Computed values

Calculations on CsK$_{2}$Na$_{2}$H$_{5}$ in C2/m, No. 12 with SevenNet-l3i5 (machine-learned potential) (remark: without LO-TO splitting) yield a highest-frequency Γ mode without LO–TO splitting of 808 1/cm.
Calculations on HfRu$_{2}$B$_{2}$ in I4/mmm, No. 139 (at 8 GPa) with HSE06 (remark: without LO-TO splitting) yield a highest-frequency Γ mode without LO–TO splitting of 499 1/cm.
With r²SCAN, we obtain for monoclinic aluminum orthoniobate a minimum Al–neighbor distance d$_{min}$ of 1.838 Å.
Calculations on HfPt$_{3}$S$_{3}$Se$_{5}$ in Pm, No. 6 with r²SCAN+D3(BJ) yield an average nearest-neighbor distance at the 6-coordinate Hf site of 2.610 Å.
Calculations on hexagonal Pd$_{2}$Ge with PBEsol yield a formation energy per atom of -0.58 eV per atom.
Calculations on LiBa$_{2}$AgAs$_{2}$ in P$\bar{6}$m2, No. 187 with mBJ yield a directionally averaged hole effective mass (harmonic mean) of 0.183 m0.
Calculations on BaP in Immm, No. 71 with B1WC yield a computed E$_{gap}$ of 1.12 eV.
Calculations on Cd$_{3}$Ag in Cmmm, No. 65 with PBEsol yield a mean density of states in a window of roughly ±0.2 eV centred on E$_{F}$ of 0.291 states/eV per atom and an average Fermi velocity of 11.00 10⁵ m/s.
With SCAN+rVV10, we obtain for Hf$_{3}$Ru$_{2}$Cu in P4/mmm, No. 123 a mean density of states in a window of roughly ±0.2 eV centred on E$_{F}$ of 0.475 states/eV per atom.
Calculations on In4N2AsSb in Pmm2 with PET-OMAD-S (machine-learned potential) yield a G$_{H}$ of 21.98 GPa, a Young's modulus E in the Hill approximation of 60.06 GPa, a Poisson's ratio (Voigt–Reuss–Hill average) of 0.366, an empirical Vickers hardness estimate of 3.319 GPa, a longitudinal sound speed in the polycrystalline material of 4.051 km s⁻¹ and a transverse elastic wave velocity in the polycrystal of 1.860 km s⁻¹.
Calculations on Ba3HfTi2O9 in P-3m1 with SevenNet-0 (machine-learned potential) yield an elastic constant C$_{44}$ of 93.70 GPa, a Poisson's ratio (Voigt–Reuss–Hill average) of 0.249, a longitudinal sound speed in the polycrystalline material of 6.568 km s⁻¹, a transverse elastic wave velocity in the polycrystal of 3.798 km s⁻¹ and a Debye temperature from elastic constants of 525.0 K.
Calculations on HP-Bi2O3 in P31c (+0.8% biaxial strain in the (0001) plane) with r²SCAN yield a cell parameter a of 7.866 Å, a c lattice constant of 6.079 Å, a theoretical density of 9.502 g cm⁻³, an average nearest-neighbor distance ⟨d$_{NN}$⟩ of 2.120 Å, a minimum first-shell coordination distance d$_{min}$ of O of 2.115 Å and a longest O bond length in the first coordination shell of 2.407 Å. Experimentally, unstrained Bi2O3 (α (bismite), P21/c) has a density of 9.371 g/cm³ (X-ray).
With PBEsol, we obtain for Al3N2P in Imm2 (+0.8% biaxial strain in the (001) plane) (remark: without LO-TO splitting) a highest-frequency Γ mode without LO–TO splitting of 650 1/cm.
Calculations on A15 Ti$_{3}$Ir with HSE12s yield a mean density of states in a window of roughly ±0.2 eV centred on E$_{F}$ of 0.899 states/eV per atom.
Calculations on Sr$_{2}$PdPtCd$_{6}$ in Amm2, No. 38 with r²SCAN+SOC (remark: doubtful: it includes the strain energy of another functional's geometry) yield a formation energy per atom of -0.42 eV per atom.
With BEEF-vdW, we obtain for YScNb$_{2}$Ge$_{2}$ in P4mm, No. 99 a formation energy per atom of -0.61 eV per atom.
Calculations on BaAs$_{2}$Bi in C2/m, No. 12 with r²SCAN (remark: doubtful: the gap is so narrow that the bands may be inverted) yield a directionally averaged hole effective mass (harmonic mean) of 0.772 m0.
With HSE06+BSE, we obtain for hexagonal InGaO$_{3}$ in P6$_{3}$/mmc, No. 194 (+0.75% shear deformation between [0001] and [11$\bar{2}$0]) a real part of the complex refractive index at 589 nm with excitonic effects of 2.112.
With PBEsol on HSE06 bands + SOC, we obtain for tetragonal strontium acetylide ((001) biaxial strain, ε = -4.5%) a μ$_{n}$ (directional avg., T = 300 K) of 56.35 cm²/Vs, an electron mobility (strain-plane average, 300 K) of 51.56 cm²/Vs and a μ$_{e}$,⊥(300 K) along the strain-plane normal of 65.94 cm²/Vs.
With r²SCAN, we obtain for HfSnPtS$_{6}$ in P3m1, No. 156 (remark: doubtful: it includes the strain energy of another functional's geometry) a formation energy per atom of -0.93 eV per atom.
With HISS, we obtain for Ni3Co in Pm-3m (on the lattice of Ni3Sn) (remark: doubtful: the run may have ended in a false, metastable or unconverged electronic or spin state) a net magnetic moment μ of 1.18 μ_B/atom. Experiment gives unstrained Ni3Co (alloy, Fm-3m) a saturation moment per atom of 0.9625 μB (magnetic induction).
Calculations on zirconium orthogermanate (ZrGeO$_{4}$) in Cmmm, No. 65 with LDA yield a computed minimum direct band gap of 1.222 eV.
Calculations on Ba$_{5}$Mg in P4/mmm, No. 123 with PET-OMat-S (machine-learned potential) yield an elastic constant C$_{44}$ of 8.81 GPa, a Poisson's ratio (Voigt–Reuss–Hill average) of 0.239, a longitudinal sound speed in the polycrystalline material of 2.249 km s⁻¹, a transverse elastic wave velocity in the polycrystal of 1.317 km s⁻¹ and a Debye temperature from elastic constants of 112.7 K.
With HSE06, we obtain for Ti4W5 in P-3m1 a lowest zone-center optical phonon frequency (negative if imaginary) of 75.62 1/cm.